BaRu2P2 (space group Fmmm, orthorhombic); hybrid DFT (HSE06); atomic volume: 19.6 A^3/atom
WCu4Al3 (space group P4/mmm); optB88-vdW; atomic volume: 13.4 A^3/atom
Ga2AlAs3 (space group C222, orthorhombic); DFT (r2SCAN); atomic volume: 22.8 A^3/atom
chalcopyrite silver aluminum selenide (space group I-42d, tetragonal), [100] axis strained uniaxially by -2%; PET-OMAD-S (machine-learned potential); atomic volume: 24.0 A^3/atom; vs observed: unstrained AgAlSe2 (I-42d): volume 23.83 Å³/atom (diffraction)
MgLuNO (space group Pmma, orthorhombic); rev-vdW-DF2; atomic volume: 13.7 A^3/atom
KHg2InSe4 (space group I222, orthorhombic); DFT (r2SCAN); atomic volume: 31.5 A^3/atom
27R-silicon carbide, [0001] axis strained uniaxially by +1%; DFT (r2SCAN); atomic volume: 10.4 A^3/atom; vs observed: unstrained SiC (27-layer polytype, R3m): volume 10.34 Å³/atom (diffraction)
Ca2SiAl (space group Cmcm, orthorhombic); DFT (LDA); atomic volume: 22.1 A^3/atom
HfZrTaCu (space group I4/mmm, tetragonal); PET-OMat-S (machine-learned potential); atomic volume: 18.9 A^3/atom
AuCu3 (space group R-3m, rhombohedral); MACE-MPA-0 (machine-learned potential); atomic volume: 13.6 A^3/atom; vs observed: AuCu3 (Pm-3m): volume 13.08 Å³/atom (diffraction)
MgSc2O4 (space group R3m, rhombohedral); PET-OMat-S (machine-learned potential); atomic volume: 12.2 A^3/atom
In4NP3 (space group R3m, rhombohedral); HSEsol; atomic volume: 22.4 A^3/atom
CsMgCuSe2 (space group Cmme, orthorhombic); MACE-MPA-0 (machine-learned potential); atomic volume: 30.6 A^3/atom
In2Ga3BP6 (space group Pmm2, orthorhombic); PET-OMat-S (machine-learned potential); atomic volume: 20.8 A^3/atom
germanium carbide (space group R-3m, rhombohedral), -0.5% (0001) biaxial strain; GFN1-xTB (tight binding); atomic volume: 12.8 A^3/atom
Mg2ZrN2 (space group P-3m1, trigonal); DFT (r2SCAN); atomic volume: 13.7 A^3/atom
Sc2Zr2CoNiZn2 (space group I4mm, tetragonal), pressurized to 2 GPa; r2SCAN+SOC; atomic volume: 16.8 A^3/atom
RbF2 (space group I4/mmm), +1% uniaxial strain along [100]; r2SCAN+D4; atomic volume: 18.5 A^3/atom
K5H4F (space group R-3m, rhombohedral); SevenNet-0 (machine-learned potential); atomic volume: 22.3 A^3/atom
Ca2HgZn3O6 (space group P3m1); DFT (LDA); atomic volume: 13.9 A^3/atom
HfW (space group Fd-3m, cubic); DFT-PBEsol; atomic volume: 17.7 A^3/atom
TaNb2Sb3 (space group Imm2, orthorhombic); SG4; atomic volume: 20.6 A^3/atom
IST (space group Immm, orthorhombic); DFT-PBEsol; atomic volume: 28.5 A^3/atom
AgAl4 (space group R-3m, rhombohedral), [11-20] axis strained uniaxially by +2%; PET-OMAD-S (machine-learned potential); atomic volume: 16.3 A^3/atom
Ag3InSb2 (space group I4/mmm, tetragonal); DFT (r2SCAN); atomic volume: 23.9 A^3/atom
In4PBi2Sb (space group P-4m2); r2SCAN+D4; atomic volume: 33.8 A^3/atom
Cu2HgGeS3Se (space group Cm, monoclinic); DFT (r2SCAN); atomic volume: 20.7 A^3/atom
Ta2NbOs3Rh6 (space group C2/m, monoclinic); optPBE-vdW; atomic volume: 15.0 A^3/atom
LiAlS2 (space group P-4m2); r2SCAN+D3(BJ); atomic volume: 19.3 A^3/atom
VP2 (space group C2/m), -0.8% uniaxial strain along [001]; DFT-PBEsol; atomic volume: 13.2 A^3/atom
BiTeF (space group P3m1, trigonal), [11-20] axis strained uniaxially by +0.8%; r2SCAN+D3(BJ); atomic volume: 24.9 A^3/atom
In4BAs2PSb2 (space group Cm), -2.4% biaxial strain in the (001) plane; DFT (r2SCAN); atomic volume: 26.0 A^3/atom